First-principles data

| formula | space group | case | method | remark | result | observed |
|---|---|---|---|---|---|---|
| Li2GaAlSe4 | I-42m | - | r²SCAN+D3(BJ) | - | mean atomic volume 22.6 Å³ per atom | - |
| ordered NbVGe0.5Si0.5 | P4mm | - | optB86b-vdW | - | ΔEf -0.53 eV/atom | - |
| MoV | Cmmm | - | r²SCAN+D3(BJ)-ATM | - | density of electronic states g(E) within roughly 0.2 eV on either side of the Fermi level 0.856 states/eV per atom; Fermi velocity averaged over the Fermi surface 5.252 10⁵ m/s; isotropically averaged Drude plasma energy 7.435 eV; directionally averaged resistivity–mean free path product 5.957 10⁻¹⁶ Ω m² | - |
| BeOsSi | I4mm | - | PBEsol | - | effective mass of electrons 0.52 m₀ | - |
| ZrHf3CN3 | P4/mmm | - | BEEF-vdW | - | mean atomic volume 12.1 Å³ per atom | - |
| FeCaOS | P2_1 | +1.2% biaxial strain parallel to (100) | r2SCAN | - | maximum zone-centre phonon frequency ω_max of the modelled cell 579.1 cm^-1; maximum atom-resolved spin moment 3.178 μ_B; E_strained − E_unstrained 2.102 meV per atom; average of the two in-plane principal stresses (tension taken as positive) 1.593 GPa | - |
| In3AsS3 | Cm | +4.5% strain applied along the [001] axis | HSE06 | - | distance from In to its farthest first-shell neighbor 2.645 angstrom; mean transverse strain ε_trans -0.805 % | - |
| C | Fd-3m | -2.4% uniaxial strain along [111] | r2SCAN | - | length of lattice vector a 3.538 angstrom; density ρ 3.605 g/cm^3; avg. NN distance rNN 1.509 angstrom; distance from carbon to the closest atom in its first coordination shell 1.509 angstrom; distance from C to its farthest first-shell neighbor 1.539 angstrom; mean transverse strain ε_trans 0.121 % | unstrained C (diamond, Fd-3m): a = 3.567 Å (298 K, natural specimen, X-ray diffraction), density = 3.5 g/cm³ (CVD) |
| K2GeBr4 | C2/m | in the K2SnBr4 lattice | PBEsol | - | lowest ω_opt(Γ) (< 0 if imaginary) -55.06 cm^-1 | - |
| MgK2I4 | I4/mmm | - | PBEsol | - | elastic constant C33 27.75 GPa; elastic constant C44 3.34 GPa; aggregate compressional wave velocity VP 2.517 km s⁻¹ | - |
| Pt3Rh | Pmmm | - | PBEsol+DMFT | - | largest local d moment surviving at long times in the paramagnet 0.267 μ_B; maximum instantaneous local moment of a d shell 1.310 μ_B; quasiparticle mass enhancement factor m*/mb 1.110 | - |
| KMg4Sb3 | R-3m | +3% biaxial strain in the (0001) plane, other dimensions held | DD-r²SCANH | - | computed minimum direct energy gap 1.478 eV | - |
| ordered CdGe0.5Si0.5As2 | I-4 | at p = 3 GPa | HSE06 | - | lowest ω_opt(Γ) (< 0 if imaginary) 45.66 cm^-1 | - |
| half-Heusler CoTiSb | - | -1% strain applied along the [110] axis | PBEsol | without LO-TO splitting | highest phonon wavenumber at q = 0 (without LO–TO splitting) 270 cm^-1 | unstrained CoTiSb (half-Heusler, F-43m): highest zone-centre phonon = 264 cm⁻¹ (300 K, Raman spectroscopy) |
| ordered Cd0.5Hg0.25Zn0.25Se | P-4m2 | - | PET-OMAD-S (machine-learned potential) | - | mean atomic volume 26.8 Å³ per atom | - |
| ordered Zn0.5Hg0.5Se0.5Te0.5 | P3m1 | -1.5% biaxial strain parallel to (001) | rev-vdW-DF2 | - | average of the two in-plane principal stresses (tension taken as positive) -1.207 GPa | - |
| Nb2SrBa3O9 | P-3m1 | +1.2% biaxial strain parallel to (0001) | PBEsol | - | mean atomic volume 15.6 Å³ per atom | unstrained Nb2SrBa3O9 (P63/mmc): volume = 16.33 Å³/atom (diffraction) |
| ZnO | P4_2/mnm | +1.6% strain applied along the [001] axis | rigid-ion Morse (force field) | - | mean atomic volume 12.1 Å³ per atom | unstrained ZnO (P63mc): volume = 11.80 Å³/atom (diffraction) |
| PdNiPt4Cr2 | I4/mmm | - | PBEsol | - | density of electronic states g(E) within roughly 0.4 eV on either side of the Fermi level 1.145 states/eV per atom; spin polarisation in the vicinity of the Fermi level 60.96 %; modulus of rigidity (Hill average) 112.7 GPa; Hill Young's modulus EH 292.6 GPa; maximum zone-centre phonon frequency ω_max of the modelled cell 258.6 cm^-1; maximum atom-resolved spin moment 2.625 μ_B | - |
| L12 Pt3Mn | - | - | OFR2 | - | density of electronic states g(E) within roughly 0.2 eV on either side of the Fermi level 0.756 states/eV per atom; Fermi velocity averaged over the Fermi surface 4.178 10⁵ m/s; spin polarisation in the vicinity of the Fermi level 21.46 %; maximum atom-resolved spin moment 3.844 μ_B | ordered moment = 3.6 μB (for Mn, 77 K, neutron diffraction with magnetization) |
| FeNaS2 | C2/m | - | PBEsol | not the ground state; doubtful | density of electronic states g(E) within roughly 0.4 eV on either side of the Fermi level 0.602 states/eV per atom; modulus of rigidity (Hill average) 15.61 GPa; Hill Young's modulus EH 40.78 GPa; maximum zone-centre phonon frequency ω_max of the modelled cell 470.6 cm^-1; Poisson's ratio (Voigt–Reuss–Hill average) 0.306; aggregate compressional wave velocity VP 4.153 km s⁻¹ | - |
| KMg2BO3Cl2 | R32 | - | PBEsol | - | mean atomic volume 21.3 Å³ per atom | - |
| HgAu2SiTe4 | I-42m | - | PBEsol | - | elastic constant C44 24.15 GPa; Poisson's ratio (Voigt–Reuss–Hill average) 0.369; aggregate compressional wave velocity VP 3.120 km s⁻¹; polycrystalline transverse sound velocity 1.419 km s⁻¹; elastic Debye temperature θD 152.9 K | - |
| ordered Ba0.5Sr0.5Te | P4/mmm | +2% strain applied along the [001] axis | PBEsol on HSE06 bands+SOC | - | direction-averaged μe at room temperature 48.51 cm² V⁻¹ s⁻¹; μe along the stress axis at room temperature 41.89 cm² V⁻¹ s⁻¹; average electron mobility perpendicular to the stress at room temperature 51.82 cm² V⁻¹ s⁻¹ | - |
| Al3Ga3InN7 | R3m | - | PBEsol | - | effective mass of electrons 0.22 m₀ | - |
| InLaTe2 | R3m | +2% [11-20] uniaxial strain, lateral dimensions fixed | PBEsol | doubtful | ε(0) 27.7 | - |
| wolframite-type GaTaO4 | P2/c | +2.4% biaxial strain in the (001) plane, other dimensions held | HSE06 | - | computed minimum direct energy gap 5.254 eV; E_strained − E_unstrained 18.33 meV per atom; average of the two in-plane principal stresses (tension taken as positive) 10.88 GPa | - |
| HfSc2O4 | Cmmm | - | r2SCAN | - | computed energy band gap 0.00 eV | - |
| TaLaO4 | P4/nbm | - | PBEsol | - | ΔEf -3.26 eV/atom | - |
| In2Au | R-3m | - | LDA | doubtful: it includes the strain energy of another functional's geometry | ΔEf -0.03 eV/atom | In2Au (Fm-3m): formation enthalpy = -18 kcal/mol (298.15 K) |
| ScAgGa | P-6m2 | +0.75% uniaxial strain along [1-100] | PBEsol | - | lowest ω_opt(Γ) (< 0 if imaginary) 93.44 cm^-1 | - |
| SrLiN | P4_2/mmc | - | r²SCAN+rVV10 | - | mean atomic volume 18.0 Å³ per atom | - |